DFT-PBEsol gives In$_4$P$_2$AsSb [Pmm2, orthorhombic] a mean atomic volume of 28.3 Å³ per atom.

DFT-PBEsol predicts that CaCuO$_2$ [P4/mmm, tetragonal] has an a-axis length of 3.824 Å, a cell length c of 3.153 Å, a D$_{calc}$ of 4.883 g cm⁻³, a mean NN distance of 2.054 Å, a shortest Ca nearest-neighbour distance of 2.478 Å and a maximum first-shell Ca–neighbour separation r$_{max}$ of 2.478 Å. Measurements on it find a = 3.85, c = 3.16 Å (tetragonal).

r²SCAN+rVV10 predicts that Mo$_2$Se$_3$Te [P3m1, trigonal] (+1.6% (0001) biaxial strain, out-of-plane dimension fixed) has a hole effective mass m$_h$* harmonically averaged over directions of 1.022 m_e.

DFT (r2SCAN) predicts that cubic perovskite KMgF$_3$ has a mean atomic volume of 12.6 Å³ per atom. When it is measured, the volume is 12.70 Å³/atom (diffraction).

DFT (r2SCAN) predicts that PbMn$_2$SeTe$_2$ [Imm2, orthorhombic] (using the PbMg$_2$SeTe$_2$ cell parameters) has a mean NN distance of 2.756 Å and an average Mn-site bond length (4 nearest neighbors) of 2.744 Å.

DFT-PBE predicts that Hf$_3$ZrS$_4$Se$_4$ [P3m1, trigonal] (+1.6% isotropic strain within the (0001) plane) has a theoretical minimum vertical band gap of 0.767 eV.

WC predicts that a 2D sheet of SnSSe (remark: doubtful) has a VBM depth below vacuum of 6.18 eV.

MACE-MPA-0 (machine-learned potential) gives Cd$_3$BeS$_2$Se$_2$ [P3m1, trigonal] a mean atomic volume of 24.9 Å³ per atom.

SevenNet-0 (machine-learned potential) gives Pb2ZrRuO6 [Pmm2] a formation energy per atom of -1.69 eV atom⁻¹.

revPBE predicts that a 2D sheet of SnSO$_4$ has a theoretical minimum vertical band gap of 4.555 eV.

PBE+D2 gives Ga$_2$NP [R3m, rhombohedral] (remark: doubtful: it includes the strain energy of another functional's geometry) a formation energy per atom of -0.28 eV atom⁻¹.

PBE0@PBE gives Ru$_2$Si$_3$ [Pbcn, orthorhombic] a theoretical minimum vertical band gap of 1.717 eV. Experiment gives Ru2Si3 (Pbcn) a band gap of 1.1 eV (300 K).